Simulation summary

| formula | symmetry | system | theory | remark | result | observed |
|---|---|---|---|---|---|---|
| rutile TiO2 with 1 Ti replaced by Al and 1 interstitial hydrogen in a supercell of 8 formula units | - | lowest-energy config. found, film: (001), biaxial strain: 0%, SG P1, axes: ideal rutile with a ≤ b | DFT (LDA) | not checked against measurements | lattice parameter a 4.464 Å; cell parameter along the b axis 4.615 Å; c lattice parameter 2.913 Å; formula unit volume Vfu 30.01 Å3; maximum deviation from 90° of the angles between lattice vectors 0.7 deg | - |
| alpha-nickel diarsenide | - | c > b > a | DFT (r2SCAN) | - | lattice parameter a 5.760 Å; unit-cell edge length b 5.838 Å; c lattice constant 11.443 Å | a = 5.753, b = 5.799, c = 11.407 Å (diffraction, on the paper's own axes) |
| TiO2 in the rutile structure | - | (101) film clamped to the lattice of SnO2, space group Pc, the ideal rutile cell's axes | r2SCAN+rVV10 | not checked against measurements | lattice parameter a 4.728 Å; cell parameter along the b axis 4.747 Å; c lattice parameter 2.940 Å; formula unit volume Vfu 32.92 Å3; maximum deviation from 90° of the angles between lattice vectors 3.7 deg | - |
| wurtzite AlN alloyed with Gd at 16.7% of the cation sites | - | (0001) film, +1% epitaxial strain, one Al40Gd8N48 SQS supercell | DFT (PBEsol) | not checked against measurements | lattice parameter a 3.266 Å; c-axis lattice constant 5.060 Å | - |
| half-Heusler HfRuSb | - | - | RPBE | - | lattice parameter a 6.361 Å | - |
| ZrO2 in the polar orthorhombic phase (space group Pca2_1, No. 29) with uncompensated V_O on 3.12% of O sites | - | fully relaxed Zr32O62 supercell | r2SCAN+rVV10 | not checked against measurements | lattice parameter a 5.269 Å; unit-cell edge b 5.063 Å; c-axis lattice constant 5.064 Å | - |
| polar Pca2₁ Hf0.5Zr0.5O2 containing Lu on 6.25% of cation sites together with compensating O-site vacancies on 1.56% of O sites | - | (111) film, -2% epitaxial strain, one Hf15Zr15Lu2O63 SQS supercell | DFT (r2SCAN) | not checked against measurements | lattice parameter a 5.219 Å; unit-cell edge b 5.029 Å; c-axis lattice constant 5.080 Å | - |
| wurtzite Ga0.75Sc0.25N alloyed with Al at 8.33% of the cation sites | - | relaxed lattice parameters and positions (zero stress), one Ga32Sc12Al4N48 SQS, no configurational averaging | DFT (r2SCAN) | - | lattice parameter a 3.268 Å; c-axis lattice constant 5.185 Å | - |
| magnesium-doped cubic rocksalt Al0.67Sc0.33N (12.5% of cation sites) with a compensating nitrogen deficiency of 4.17% of the N sites | - | relaxed lattice parameters and positions (zero stress), one Al26Sc16Mg6N46 SQS, no configurational averaging | r2SCAN+rVV10 | not checked against measurements | lattice parameter a 4.263 Å | - |
| rutile TiO2 with 1 Ti replaced by Er and 1 interstitial hydrogen in a supercell of 8 formula units | - | space group P1, lowest-energy configuration sampled, fully relaxed at zero pressure, a ≤ b in the parent rutile frame | DFT (PBEsol) | not checked against measurements | lattice parameter a 4.630 Å; cell parameter along the b axis 4.755 Å; c lattice parameter 3.010 Å; formula unit volume Vfu 33.09 Å3; maximum deviation from 90° of the angles between lattice vectors 3.0 deg | - |
| rutile TiO2 with 2 Mg for Ti and 2 O vacancies in 8 formula units | - | lowest arrangement found, stress-free, space group P1, the ideal rutile cell's axes a ≤ b | DFT (LDA) | not checked against measurements; the rutile cell is probably only metastable | lattice parameter a 4.519 Å; cell parameter along the b axis 4.604 Å; c lattice parameter 3.015 Å; formula unit volume Vfu 31.34 Å3; maximum deviation from 90° of the angles between lattice vectors 1.3 deg | - |
| polar Pca2₁ HfO2 containing La on 6.25% of cation sites together with compensating O-site vacancies on 1.56% of O sites | - | (001) film, +3% epitaxial strain, one Hf30La2O63 SQS supercell | r2SCAN+rVV10 | not checked against measurements | lattice parameter a 5.421 Å; unit-cell edge b 5.195 Å; c-axis lattice constant 5.013 Å | - |
| zinc blende AlN with B on 25% of the cation sites | - | stress-free, one quasi-random Al36B12N48 cell | r2SCAN+rVV10 | not checked against measurements | lattice parameter a 4.187 Å | - |
| dibarium nitride | R-3m, No. 166 | - | RPBE | without dispersion, so weakly bound layers or chains may lie too far apart | lattice parameter a (hexagonal setting) 4.093 Å; c (hexagonal axes) 23.110 Å | - |
| wurtzite AlN with Ca on 16.7% of the cation sites and Ti on 16.7% of the cation sites | - | (0001) film at +3% biaxial strain, one quasi-random Al32Ca8Ti8N48 cell | DFT (PBEsol) | not checked against measurements | lattice parameter a 3.352 Å; c-axis lattice constant 4.921 Å | - |
| half-Heusler BiCuMg | F-43m, No. 216 | - | DFT (r2SCAN) | - | lattice parameter a 6.360 Å | a = 6.269 Å (cubic) |